{"compound": "wurtzite ZnO", "space_group": "P63mc", "measured": "bulk modulus 142.6 GPa (wurtzite, x-ray diffraction under pressure)", "method": "DFT-HSE06", "bulk modulus K [GPa]": 145}
{"compound": "HfZrNi2Si2Ge2", "space_group": "Pm", "system": "2 + 2 superlattice", "method": "MACE-MPA-0 (machine-learned potential)", "bulk modulus K [GPa]": 123}
{"compound": "IrNi3", "space_group": "Imm2, no. 44", "method": "SevenNet-0 (machine-learned potential)", "bulk modulus K [GPa]": 239}
{"compound": "Ti2Cu3Ag3", "space_group": "Pmm2, no. 25", "system": "1 + 1 superlattice", "method": "PET-MAD-S 1.6 (machine-learned potential)", "bulk modulus K [GPa]": 118}
{"compound": "A-type Y2O3", "space_group": "P-3m1, no. 164", "measured": "Y2O3 (Ia-3): bulk modulus 145 GPa", "method": "DFT-PBEsol", "bulk modulus K [GPa]": 151}
{"compound": "BSi2As", "space_group": "I-42d, no. 122", "method": "PET-MAD-S 1.6 (machine-learned potential)", "bulk modulus K [GPa]": 107}
{"compound": "Zr8FeNiCo2", "space_group": "P422, no. 89", "system": "1 + 1 superlattice", "method": "EAM (force field)", "remark": "doubtful: it relaxed to a cell whose proportions differ from the given one's by over 8%", "bulk modulus K [GPa]": 128}
{"compound": "FrKAgAuTe2", "space_group": "P-3m1, no. 164", "system": "2 + 2 superlattice", "method": "PET-MAD-S 1.6 (machine-learned potential)", "bulk modulus K [GPa]": 26}
{"compound": "ZrGeO4", "space_group": "I41/amd, no. 141", "measured": "ZrGeO4 (I41/a): bulk modulus 238 GPa (high-pressure angle-dispersive powder X-ray diffraction)", "method": "rigid-ion Morse (force field)", "bulk modulus K [GPa]": 234}
{"compound": "SrCaMgGa7", "space_group": "P-4m2, no. 115", "system": "2 + 2 superlattice", "method": "PET-OMat-S (machine-learned potential)", "bulk modulus K [GPa]": 46}
{"compound": "Hf2CuPd", "space_group": "P4mm, no. 99", "system": "1 + 1 superlattice", "method": "PET-OMAD-S (machine-learned potential)", "bulk modulus K [GPa]": 135}
{"compound": "MgAs2", "space_group": "I4122, no. 98", "method": "SG4", "bulk modulus K [GPa]": 42}